DFT results

We ran r2SCAN on Nb₃Mo₃Co₇ (space group No. 160) (uniaxial strain ε = +1% along [0001]) and found that its electronic DOS in a window of about ±0.4 eV centered on the Fermi energy is 1.145 states/eV per atom, its E(ε) − E(0) is 1.613 meV atom⁻¹ and its uniaxial stress (+ tensile, − compressive) is 3.977 GPa. We ran PBEsol on Mo₂C (space group No. 60) and found that its electronic DOS in a window of about ±0.4 eV centered on the Fermi energy is 0.563 states/eV per atom. When Co₂FeAl (space group No. 63) is calculated with PBEsol, the electronic DOS in a window of about ±0.4 eV centered on the Fermi energy is 0.495 states/eV per atom, the spin polarization P close to the Fermi level is -4.58 % and the maximum local spin moment is 2.723 μB. In experiments on CoFe0.5Al0.5 (Pm-3m), the ordered moment is 2.68 μB (film, 10 nm, for Fe, 300 K, XMCD sum rules). When Ag₂ZnSiH₈ (space group No. 156) is calculated with r2SCAN, the electronic DOS in a window of about ±0.4 eV centered on the Fermi energy is 0.131 states/eV per atom. When La₃Ru₄Fe₄B₆ (space group No. 42) (+3% [010]/[100] shear strain) is calculated with PBEsol, the electronic DOS in a window of about ±0.4 eV centered on the Fermi energy is 0.754 states/eV per atom, the spin polarization P close to the Fermi level is -25.52 %, the maximum local spin moment is 1.401 μB, the E(ε) − E(0) is 2.590 meV atom⁻¹ and the τ_shear is 2.163 GPa. When WMoTa2S8 (space group P3m1) (-1.5% biaxial strain in the (0001) plane) is calculated with LDA, the electronic DOS in a window of about ±0.4 eV centered on the Fermi energy is 0.319 states/eV per atom. When spinel Mg₂VO₄ ((001)-layered antiferromagnetic order) is calculated with PBE+U (remark: doubtful: the average over energy may be far from the value at the Fermi level itself, and can even change the other way), the electronic DOS in a window of about ±0.4 eV centered on the Fermi energy is 0.375 states/eV per atom. We ran PBEsol on La5Pb3 (space group P63/mcm) and found that its electronic DOS in a window of about ±0.4 eV centered on the Fermi energy is 1.093 states/eV per atom. We ran PBE+D3(BJ) on HfMoSe₄ (space group No. 164) and found that its electronic DOS in a window of about ±0.4 eV centered on the Fermi energy is 0.192 states/eV per atom. We ran BLYP on CoNi₄Si₁₀ (space group No. 166) (+2.4% biaxial strain in (0001), no Poisson relaxation) and found that its electronic DOS in a window of about ±0.4 eV centered on the Fermi energy is 0.242 states/eV per atom. When PtSSe (space group No. 2) (P1̄-ordered, unlike-pair fraction 62%) is calculated with LDA, the electronic DOS in a window of about ±0.4 eV centered on the Fermi energy is 0.206 states/eV per atom. We ran PBE on KIr4O8 (space group I4/m) (-1% uniaxial strain along [001]) (remark: doubtful: the average over energy may be far from the value at the Fermi level itself, and can even change the other way) and found that its electronic DOS in a window of about ±0.4 eV centered on the Fermi energy is 0.537 states/eV per atom. We ran r2SCAN on Ru4Pt2NiAl7 (space group P4mm) (-2.4% uniaxial strain along [110]) and found that its electronic DOS in a window of about ±0.4 eV centered on the Fermi energy is 0.418 states/eV per atom, its E(ε) − E(0) is 7.667 meV atom⁻¹ and its uniaxial stress (+ tensile, − compressive) is -7.719 GPa. When RuFe₂Pd (space group No. 123) (-2.4% biaxial strain in (001), no Poisson relaxation) is calculated with PBE (remark: doubtful), the electronic DOS in a window of about ±0.4 eV centered on the Fermi energy is 1.246 states/eV per atom, the maximum local spin moment is 2.862 μB, the E(ε) − E(0) is 20.57 meV atom⁻¹ and the mean biaxial stress (tension positive) is -10.20 GPa. When Cu₂SSe (space group No. 156) ((0001) plane strained biaxially by +0.75%) is calculated with vdW-DF2, the electronic DOS in a window of about ±0.4 eV centered on the Fermi energy is 0.311 states/eV per atom. We ran PBEsol on TiTaO₄ (space group No. 113) ((001) plane strained biaxially by -2.25%) and found that its electronic DOS in a window of about ±0.4 eV centered on the Fermi energy is 0.524 states/eV per atom, its spin polarization P close to the Fermi level is 47.27 %, its maximum local spin moment is 0.551 μB, its E(ε) − E(0) is 13.72 meV atom⁻¹ and its mean biaxial stress (tension positive) is -8.604 GPa. When Mn₂Pt₂GaBi (space group No. 160) ((101̄0)-layered antiferromagnetic order) is calculated with PBE, the electronic DOS in a window of about ±0.4 eV centered on the Fermi energy is 0.558 states/eV per atom, the maximum local spin moment is 3.950 μB and the energy relative to the FM-initialized state is 17.35 meV per Mn atom. We ran LDA on LaGdB8C4 (space group I4/mmm) and found that its electronic DOS in a window of about ±0.4 eV centered on the Fermi energy is 0.353 states/eV per atom, its spin polarization P close to the Fermi level is -22.13 % and its maximum local spin moment is 6.524 μB. We ran PBE+D3(BJ) on Sn₂WMoS₈ (space group No. 25) (uniaxial strain ε = -1.5% along [100]) and found that its electronic DOS in a window of about ±0.4 eV centered on the Fermi energy is 0.351 states/eV per atom, its E(ε) − E(0) is 2.191 meV atom⁻¹ and its uniaxial stress (+ tensile, − compressive) is -1.325 GPa. We ran rev-vdW-DF2 on NbSTe (space group No. 187) (P6̄m2-ordered, unlike-pair fraction 30%) (remark: doubtful) and found that its electronic DOS in a window of about ±0.4 eV centered on the Fermi energy is 0.837 states/eV per atom. When SbBN₂ (space group No. 189) is calculated with r2SCAN, the electronic DOS in a window of about ±0.4 eV centered on the Fermi energy is 0.350 states/eV per atom. When Nb₆C₅ (space group No. 12) (lattice fixed to that of Mo₆C₅) is calculated with PBE, the electronic DOS in a window of about ±0.4 eV centered on the Fermi energy is 0.324 states/eV per atom. We ran PBE on WMo₂ReS₈ (space group No. 156) ((0001) plane strained biaxially by -0.5%) and found that its electronic DOS in a window of about ±0.4 eV centered on the Fermi energy is 0.251 states/eV per atom and its maximum local spin moment is 0.000 μB. When HfNbTi₂O₈ (space group No. 65) is calculated with optB88-vdW, the electronic DOS in a window of about ±0.4 eV centered on the Fermi energy is 0.485 states/eV per atom, the spin polarization P close to the Fermi level is 30.16 % and the maximum local spin moment is 0.274 μB. When TiVMo₂N₄ (space group No. 187) (+2.25% [112̄0]/[0001] shear strain) is calculated with PBE, the electronic DOS in a window of about ±0.4 eV centered on the Fermi energy is 0.367 states/eV per atom. We ran PBE on Ta2NbN3 (space group Imm2) (+2.4% biaxial strain in the (001) plane, other dimensions held) and found that its electronic DOS in a window of about ±0.4 eV centered on the Fermi energy is 0.136 states/eV per atom. When WRuS4 (space group P21/c) (at 5 GPa) is calculated with LDA, the electronic DOS in a window of about ±0.4 eV centered on the Fermi energy is 0.634 states/eV per atom. When ZrPtSi (space group No. 93) (uniaxial strain ε = -0.5% along [100]) is calculated with PBE, the electronic DOS in a window of about ±0.4 eV centered on the Fermi energy is 0.662 states/eV per atom. When TaMo₃Te₈ (space group No. 187) is calculated with LDA (remark: doubtful), the electronic DOS in a window of about ±0.4 eV centered on the Fermi energy is 0.271 states/eV per atom. We ran vdW-DF-C09 on Ta₄Nb₃C₇ (space group No. 160) and found that its electronic DOS in a window of about ±0.4 eV centered on the Fermi energy is 0.327 states/eV per atom. When Nb₃WO₈ (space group No. 65) (+1.5% biaxial strain in (100), no Poisson relaxation) is calculated with PBEsol, the electronic DOS in a window of about ±0.4 eV centered on the Fermi energy is 0.482 states/eV per atom, the E(ε) − E(0) is 9.546 meV atom⁻¹ and the mean biaxial stress (tension positive) is 9.071 GPa. We ran r2SCAN on PdNi₇Ge₄Si₄ (space group No. 6) ((001) plane strained biaxially by +2.25%) and found that its electronic DOS in a window of about ±0.4 eV centered on the Fermi energy is 0.323 states/eV per atom and its mean biaxial stress (tension positive) is 3.671 GPa.